First-principles data

Crystal	Symmetry	System	expt.	Method	Remark	Theoretical band gap [eV]
wolframite-type MgWO4	P2/c	on the r2SCAN structure	band gap 4.06 eV (wolframite, direct, optical absorption)	HSE06 hybrid DFT	-	4.87
cubic Sn2Ta2O7	Fd-3m	-	-	MS2	-	1.55
Ag3VO4	C2/c	-	-	r2SCANh	-	1.94
malayaite (CaSnSiO5)	-	-	-	HSEsol	-	5.46
monoclinic LuCd4O(BO3)3	Cm	-	-	RPBE	-	1.93
BaSO4	Pnma	-	-	r2SCANh	-	7.98
cubic LiCu3TiS4	P-43m	on the r2SCAN structure	band gap 2.23 eV (powder, diffuse reflectance)	r2SCAN with its own U and V	-	2.03
antigorite (Mg48Si34O85(OH)62)	-	-	-	HSE06+D3	-	6.39
hexagonal CaZnOS	P63mc	on the r2SCAN structure	band gap 4.27 eV (powder, diffuse reflectance)	HSE06 hybrid DFT	-	4.04
orthorhombic Ba4B11O20F	Cmc21	-	-	PBE0	-	7.42
orthorhombic Na3VB6O13	P212121	on the r2SCAN structure	-	r2SCANh	-	4.78
orthorhombic CsCeCdSe3	Cmcm	on the r2SCAN+rVV10 structure	band gap 2.4 eV (orthorhombic)	r2SCAN0	-	4.07
Cu2ZnSnS4	I-4	on the r2SCAN structure	-	LC-ωPBE	-	6.05
CsIO3	R3m	on the r2SCAN structure	band gap 4.2 eV (powder)	DD-RSH-CAM with spin-orbit coupling	-	5.72
orthorhombic Ba5In4Te4S7	Imm2	on the r2SCAN+rVV10 structure	band gap 2.13 eV (optical absorption edge)	HSE06 hybrid DFT	-	2.04
chalcopyrite CdSiAs2	I-42d	-	band gap 1.55 eV (chalcopyrite)	r2SCAN+D4	-	1.17
hexagonal BiTeCl	P63mc	on the r2SCAN+rVV10 structure	band gap 0.7 eV (polar hexagonal layered, optical spectroscopy)	r2SCANh	-	1.95
rhombohedral Na2SrGeS4	R3c	on the r2SCAN structure	band gap 3.8 eV (powder, optical absorption edge)	PBE0	-	4.53
CdI2-type ZrSe2	-	-	band gap 1.18 eV	r2SCAN0	-	2.02
orthorhombic CsErZnSe3	Cmcm	-	optical gap 2.56 eV (for the face normal to the 10.9 Å axis, at an unstated temperature, by optical absorption, on a single crystal)	MS2	4f levels left out	2.46
orthorhombic TiOBr	Pmmn	on the r2SCAN+U+rVV10 structure	band gap 1.65 eV (bulk)	r2SCAN0	-	3.48
cubic Tl2O3	Ia-3	on the r2SCAN structure	band gap 1.6 eV (avicennite)	HSE06 with spin-orbit coupling	-	0.22
tetragonal LaCuOTe	P4/nmm	-	band gap 2.3 eV (ZrCuSiAs type)	RPBE	-	1.27
B2 CsBr	-	-	band gap 7.3 eV	HSEsol	-	5.63